Calculated properties

AlGaPAs [#42]
functional: DFT (r2SCAN)
calculated band-gap energy: 1.6 eV

SrBiCuS3 [#63]
functional: MACE-MPA-0 (machine-learned potential)
lowest ω_opt(Γ) (< 0 if imaginary): 25.08 cm-1

CoZrP2 [P4/nmm]
functional: DFT (PBE)
DOS within ~0.2 eV of EF: 0.648 states/eV per atom

tetragonal lead(II) oxide
functional: DFT (PBE)
me*: 0.32 m_0

KLaCrO3 [#44]
functional: DFT (PBEsol)
remark: not the ground state
formation energy: -2.2 eV/atom

α-Bi2SeO5 [#39], (001)-plane biaxial strain: -0.8%
functional: PBE0
remark: doubtful: the step to a band edge, which was taken from another method's bands, may not hold here
calculated band-gap energy: 4.6 eV

Ag3Cu3SnSb [#25], (001)-plane biaxial strain: +1%
functional: DFT (PBEsol)
lattice parameter a: 4.503 Å
lattice parameter b: 5.851 Å
cell length c: 5.009 Å
ρ: 9.496 g/cm³
nearest-neighbor distance averaged over all atoms: 2.759 Å
shortest Ag nearest-neighbour distance: 2.754 Å

Ruddlesden-Popper Sr2TiO4 [I4/mmm]
functional: MACE-MPA-0 (machine-learned potential)
elastic stiffness c44: 64.73 GPa

zhangpeishanite (BaFCl), P = 3 GPa
functional: r2SCAN+D4
cell volume per atom: 22 A^3/atom
experimental value: BaFCl (P4/nmm) at ambient pressure: volume = 23.25 Å³/atom (diffraction)

beta-bismuth monoiodide [#12]
functional: HSE06@PBE
calculated band-gap energy: 1.2 eV
experimental value: band gap = 0.12 eV (at 316 K, by angle-resolved photoemission, on a single crystal)

SnZr3Ge4 [#156]
functional: PET-MAD-S 1.6 (machine-learned potential)
formation energy: 0.0 eV/atom

Pb2In [#139]
functional: PBE+D3(BJ)
DOS within ~0.2 eV of EF: 0.535 states/eV per atom
average Fermi velocity: 12.30 10⁵ m/s
elastic stiffness c11: 37.87 GPa
elastic stiffness c12: 45.02 GPa
elastic stiffness c13: 38.78 GPa
elastic stiffness c33: 61.46 GPa